Calculated properties

Niobium substituting for tantalum (NbTa) in TaPt2Ni (space group Pmmn, No. 59) (sublattice concentration 1/8) was studied in BEEF-vdW (remark: doubtful: it includes the strain energy of another functional's geometry), where its substitutional energy equals 0.15 eV.
The (100) face of perovskite NaOsO3 (t_film = 8.0 Å) was studied in GGA-PBEsol, where its DOS near EF (about ±0.4 eV) equals 0.578 states/eV per atom.
Within SevenNet-l3i5+D3(BJ) (machine-learned potential), ScCuOS (space group P4/nmm, No. 129) is found to have an atomic volume of 13.3 Å³/atom.
EuMoO4 (space group I41/a, No. 88) was studied in GGA-PBEsol, where its a equals 5.291 angstrom, its length of lattice vector c equals 11.51 angstrom, its ρ equals 6.430 g cm⁻³, its nearest-neighbor distance averaged over all atoms equals 1.911 angstrom and its shortest interatomic contact equals 1.797 angstrom. As measured, it has a = 5.391, c = 12.006 Å (single crystal, 296 K, single-crystal X-ray diffraction).
A neutral tantalum-on-niobium antisite (TaNb) (site 2 of 4) in HfTaNb6 (space group Amm2, No. 38) (32-atom supercell, elemental reference states) was studied in r²SCAN, where its E_form equals 0.04 eV.
Within r²SCAN, the (110) face of RuRh2Pd (space group P4/mmm, No. 123) (t_film = 3.8 Å) is found to have a DOS near EF (about ±0.2 eV) of 1.977 states/eV per atom.
Mo substituting for Si (site 5 of 5) in 15R-SiC (space group R3m) (5% Mo) was studied in GGA-PBEsol (remark: doubtful: the cell isn't fully relaxed), where its total spin magnetic moment of the cell equals 1.75 Bohr magnetons and its maximum spin magnetic moment on a single atom equals 0.835 Bohr magnetons.
Mo substituting for Ta in Ta2WN3 (space group P31m) (1 in 12) was studied in TASK (remark: doubtful: the cells may differ in a second way, such as a distortion that only some of them made, so their differences needn't come from the stated change), where its DOS near EF (about ±0.4 eV) equals 0.374 states/eV per atom.
Within rVV10, W2Pt4Ni3 (space group C2/m, No. 12) is found to have a DOS near EF (about ±0.4 eV) of 0.567 states/eV per atom.
HgZn2S3 (space group Imm2, No. 44) was studied in MACE-MPA-0 (machine-learned potential), where its heat of formation equals -0.58 eV per atom.
BaTlSb (space group P63mc) was studied in GGA-PBEsol, where its Debye temperature from elastic constants equals 152.9 K.
Ba substituting for K in CsKMgPb (space group Ama2) (1 in 8) was studied in HSE06, where its substitutional energy equals -0.45 eV.
Within LDA, ordered LiBr0.5I0.5 (space group I-42d, No. 122) is found to have a theoretical electronic band gap of 4.09 eV.
Within LDA, the (110) face of wurtzite-stannite Li2CdGeS4 (t_film = 10.2 Å) (remark: doubtful: it includes the strain energy of another functional's geometry) is found to have a specific surface energy of 0.39 J m-2.
The (100) face of FePtCu (space group Imm2, No. 44) (t_film = 6.7 Å) was studied in TASK, where its DOS near EF (about ±0.2 eV) equals 0.437 states/eV per atom, its spin polarisation of the electronic states near the Fermi level equals -46.73 % and its maximum spin magnetic moment on a single atom equals 3.474 Bohr magnetons.
Vanadium substituting for copper in hexagonal delafossite YCuO2 (sublattice concentration 1/8) was studied in DD-RSH-CAM, where its theoretical electronic gap between occupied and empty levels equals 1.911 eV, its total spin magnetic moment of the cell equals 2 Bohr magnetons and its maximum spin magnetic moment on a single atom equals 1.633 Bohr magnetons.